Task: estimate the r2SCAN meta-GGA result for Li2Te2O5 (space group P21).
Answer: volume 13.5 Å³/atom
In experiments on Li2Te2O5 (P21/c), the volume is 13.79 Å³/atom (diffraction).

Q: What does r²SCAN+rVV10 give for wolframite-type magnesium molybdate?
A: The energy of formation is -2.53 eV/atom.
Measurements on MgMoO4 (C2/m) find a formation enthalpy of -341.2 kcal/mol (298 K, EMF).

Task: estimate the r2SCAN meta-GGA result for the (0 0 1) tetragonal Zr6Ni7Sn6 surface (space group P-4m2) (spin-restricted).
Answer: surface energy 1.75 J/m2

Q: What does r2SCAN meta-GGA give for trigonal Ta4Ge2C3 (space group P-3m1)?
A: The energy of formation is -0.48 eV/atom.

Q: What does r²SCAN+rVV10 give for cubic ZnBe3Te4 (space group P-43m)?
A: The density is 5.26 g/cm³, the energy above competing phases is 17 meV/atom and the cohesive energy is 3.38 eV/atom.

Q: What does r²SCAN+rVV10 give for orthorhombic La2ReO4Cl2 (space group Cmmm)?
A: The shear modulus is 24 GPa and the Young's modulus is 66 GPa.

Q: What does DFT (PBEsol) give for tetragonal Ni6SnTe2 (space group I4mm)?
A: The shear modulus is 53 GPa and the Young's modulus is 141 GPa.

Task: estimate the r²SCAN+rVV10 result for YbAl2Se4 (space group Cccm).
Answer: volume 24.5 Å³/atom

Q: What does DFT-LDA give for rhombohedral ZrTaC2 (space group R-3m)?
A: The energy of formation is -0.86 eV/atom.

Task: estimate the r2SCAN meta-GGA result for orthorhombic MgGaAlO4 (space group Imma).
Answer: shear modulus 96 GPa and Young's modulus 246 GPa

Task: estimate the r²SCAN+rVV10 result for rhombohedral LaGaSiO (space group R3m).
Answer: computed least direct gap 0.36 eV

Q: What does vdW-DF3-opt2 give for trigonal bismuth indate (space group P-3)?
A: The volume is 14.2 Å³/atom.
As measured, BiInO3 (Pna21) has a volume of 13.99 Å³/atom (diffraction).

Task: estimate the HSE06 hybrid DFT result for Be2SnSiP4 (space group I-4).
Answer: volume 18.1 Å³/atom

Q: What does r²SCAN+rVV10 give for InGa6Se10 (space group R32)?
A: The net moment is 0.00 μB/atom.

Task: estimate the r2SCAN meta-GGA result for hexagonal ordered InGa0.5Al0.5O3 (space group P-6m2).
Answer: energy of formation -2.26 eV/atom

Q: What does r²SCAN+rVV10 give for HgIn2Te2 (space group P21/m)?
A: The volume is 30.1 Å³/atom.